Computed values

Task: estimate the SCAN result for B3 beryllium selenide (uniaxial strain ∥ [110]: +1.2%).
Answer: average volume per atom 17.2 Å^3/atom

Task: estimate the r2SCAN+rVV10 result for calcite (calcium carbonate) (under 5 GPa).
Answer: average volume per atom 11.5 Å^3/atom
As measured, CaCO3 (R-3c) at ambient pressure has a volume of 12.27 Å³/atom (diffraction).

Task: estimate the PBEsol result for AuIn₂ intermetallic (Fm3̄m, no. 225) (+2% (111) biaxial strain).
Answer: average volume per atom 23.9 Å^3/atom
Measurements on unstrained AuIn2 (Fm-3m) find a volume of 22.91 Å³/atom (diffraction).

Q: What does r2SCAN give for TiMo (Cmmm)?
A: The average volume per atom is 15.8 Å^3/atom.

Q: What does LDA give for zinc-blende InP (F-43m)?
A: The average volume per atom is 24.6 Å^3/atom.
Experiment gives InP (F-43m) a volume of 25.27 Å³/atom (diffraction).

Task: estimate the WC result for BN (F-43m).
Answer: average volume per atom 5.9 Å^3/atom
In the lab, BN (F-43m) shows a volume of 5.91 Å³/atom (diffraction).

Task: estimate the SevenNet-l3i5 (machine-learned potential) result for AlCu₃ intermetallic (Pmmm, no. 47).
Answer: average volume per atom 12.4 Å^3/atom

Task: estimate the PBE result for wurtzite AlN (P63mc) (+1% uniaxial strain along [11-20]).
Answer: average volume per atom 10.7 Å^3/atom
In experiments on unstrained AlN (P63mc), the volume is 10.43 Å³/atom (diffraction).